Computed values

r²SCAN+rVV10 gives triclinic C20H20N4O6S2 (P-1) a number of 2p electrons per carbon atom in filled states of 2.8, a DOS-weighted average of E − E_VBM over occupied C 2p states of -4.96 eV, a number of 1s electrons per hydrogen atom in filled states of 0.6, a DOS-weighted average of E − E_VBM over occupied H 1s states of -6.43 eV, a number of 2p electrons per oxygen atom in filled states of 4.9 and a DOS-weighted average of E − E_VBM over occupied O 2p states of -3.04 eV.
DFT-r2SCAN gives rhombohedral Sc3MgIr4 (R-3m) a V_zz(Mg) of -0.03 ×10²¹ V/m².
DFT-r2SCAN predicts that orthorhombic Ag2CrO4 (Fddd) has an electron effective mass m* of 1.20 m₀.
DFT-r2SCAN predicts that trigonal Sc7Zr2 (P-31m) has a number of 3d electrons per scandium atom in filled states of 1.8, a barycentre of the filled part of the Sc 3d band referenced to the Fermi energy of -0.95 eV, a number of 4d electrons per zirconium atom in filled states of 3.3 and a barycentre of the filled part of the Zr 4d band referenced to the Fermi energy of -1.13 eV.
r²SCAN+rVV10 gives Rb2TiTeSe2 (C2/m) a number of 4p electrons per rubidium atom in filled states of 6.0, a DOS-weighted average of E − E_VBM over occupied Rb 4p states of -10.52 eV, a number of 3d electrons per titanium atom in filled states of 2.7, a DOS-weighted average of E − E_VBM over occupied Ti 3d states of -1.75 eV, a number of 5s electrons per tellurium atom in filled states of 1.8 and a DOS-weighted average of E − E_VBM over occupied Te 5s states of -9.33 eV.
r²SCAN+rVV10 predicts that rhombohedral GeI2 (R-3m) has a V/N of 36 A^3/atom. In experiments on GeI2 (P-6m2), the volume is 32.94 Å³/atom (diffraction).
DFT-r2SCAN predicts that tetragonal TiMn3Pt12 (P4/mmm) has a number of 3d electrons per titanium atom in filled states of 2.8, a barycentre of the filled part of the Ti 3d band referenced to the Fermi energy of -3.08 eV, a number of 3d electrons per manganese atom in filled states of 5.5, a barycentre of the filled part of the Mn 3d band referenced to the Fermi energy of -2.90 eV, a number of 5d electrons per platinum atom in filled states of 9.0 and a barycentre of the filled part of the Pt 5d band referenced to the Fermi energy of -3.56 eV.
r²SCAN+U predicts that orthorhombic CuCoF7 (Imma) has an electron density-of-states effective mass of 2.9 m₀, a N_c at 300 K of 1.2e+20 per cm³, an energy offset of the next same-spin conduction band of 0.39 eV, a m_h of 6.0 m₀, a density of states effective mass of holes of 9.0 m₀ and a valence band effective density of states N_v at 300 K of 6.7e+20 per cm³.
DFT-r2SCAN predicts that orthorhombic LaAuAl2 (Cmcm) has an imaginary part of the interband dielectric function at 0.5 eV of 20, an imaginary part of the interband dielectric function at 0.75 eV of 26, an imaginary part of the interband dielectric function at 1 eV of 29, an imaginary part of the interband dielectric function at 1.25 eV of 38, an imaginary part of the interband dielectric function at 1.5 eV of 30 and an imaginary part of the interband dielectric function at 2 eV of 30.
DFT-r2SCAN gives hexagonal CaPt2Al (P63/mmc) a reflectivity for light of wavelength 450 nm of 51 %, a reflectivity for light of wavelength 550 nm of 46 %, a reflectivity for light of wavelength 633 nm of 52 % and a reflectivity for light of wavelength 650 nm of 54 %.
DFT-r2SCAN predicts that tetragonal ZrNi2Ir (P4/mmm) has a saturation magnetic polarisation J_s of 0.093 T and an electron spin polarisation at ε_F of -55 %.
DFT-HSE06 gives monoclinic AgMn3O8 (C2/m) a maximum absolute site-projected moment within Mn spheres of 2.80 Bohr magnetons and a maximum absolute site-projected moment within Ag spheres of 0.44 Bohr magnetons.
DFT-r2SCAN predicts that orthorhombic Sc2ZnB2 (Cmmm) has a Fermi-level DOS projected onto Sc 3d orbitals (per eV per Sc atom) of 0.79, a Fermi-level DOS projected onto Zn 3d orbitals (per eV per Zn atom) of 0.019 and a Fermi-level DOS projected onto B 2p orbitals (per eV per B atom) of 0.21.
DFT-r2SCAN predicts that tetragonal SrRhGa3 (I4mm) has a calculated bandgap energy of 0.0 eV.
DFT-HSE06 gives orthorhombic KBaI2Br (Cmcm) a calculated bandgap energy of 4.5 eV.
r²SCAN+U gives tetragonal BaCuO2 (P4/mmm) a formation enthalpy of -1.8 eV per atom.